DFT results

crystal  symmetry  measured  functional  remark  result
Co₂GaY₂  Immm, orthorhombic  -  DFT-r2SCAN  -  atomic volume 18.9 Å³/atom
Ba3ZrTi2O9  P-3m1  -  r2SCAN+rVV10  -  atomic volume 13.3 Å³/atom
BaMg₂Si₂  I4/mmm, tetragonal  -  DFT-PBE  -  formation enthalpy -0.35 eV atom⁻¹
SrMg2H6  P4/mmm  -  DFT-HSE06  -  calculated minimum vertical gap between the valence and conduction bands 3.78 eV
SnS with 50% SnSe, doped with 10^19.04 cm⁻³ Tl, grown at 300 °C with anion share 1  -  -  VASP (PBEsol)  an upper limit  log10(compensating charge concentration [cm^-3]) 12
Au₂Sb  P-3m1, trigonal  -  DFT-r2SCAN  -  net spin moment 0.00 μ_B/atom
BaCu₂O₂  I4₁/amd, tetragonal  volume = 16.48 Å³/atom (diffraction)  r2SCAN+rVV10  -  atomic volume 16.2 Å³/atom
Cu₂Si₂Th (103) surface  I4/mmm, tetragonal  -  DFT-r2SCAN  -  workfunction 3.78 eV
KO₃RbZr  C2/m, monoclinic  -  r2SCAN+rVV10  -  calculated density 4.58 g/cc; ΔE vs. competing phases 25 meV per atom; cohesive energy (E_coh) 5.42 eV atom⁻¹
HfZrSb2  P21  -  DFT-r2SCAN  -  net spin moment 0.00 μ_B/atom
Ga₈Ni₇  Pm-3m, cubic  -  DFT-r2SCAN  -  calculated density 8.59 g/cc; ΔE vs. competing phases 57 meV per atom; cohesive energy (E_coh) 4.04 eV atom⁻¹; Fermi-level density of states 0.41 per eV per atom
RhBe (B₂) for Be richness = 0.7  -  -  PBE surface energies in the Wulff construction  -  fractional area of the dominant facet family 85.0 %
BrClHf  R3m, rhombohedral  -  HSE06+D3  -  atomic volume 21.4 Å³/atom
CuIXe  P4/nmm, tetragonal  -  DFT-r2SCAN  -  optical dielectric constant calculated with r2SCAN 3.51
Zr2Al3  Fdd2  -  DFT-r2SCAN  -  atomic volume 18.6 Å³/atom
BBiO₃  Cc, monoclinic  -  r2SCAN+rVV10  -  formation enthalpy -2.03 eV atom⁻¹